DFT results

| Compound | Space group | System | Functional | Result | measured |
|---|---|---|---|---|---|
| triclinic C18H18Br2N2O2 | P-1, #2 | at 1 GPa | PET-MAD-S 1.6+D3(BJ) (machine-learned potential) | volume per atom 9.4 Å³/atom | C18H18Br2N2O2 (P-1) at ambient pressure: volume 10.70 Å³/atom (296 K, diffraction) |
| orthorhombic AgF2 | Immm, #71 | +1.5% biaxial strain in the (010) plane | HSE06+D3(BJ) | calculated band gap 0.00 eV | unstrained AgF2 (alpha-AgF2, Pbca): band gap 2.2 eV (ceramic, spectroscopic ellipsometry) |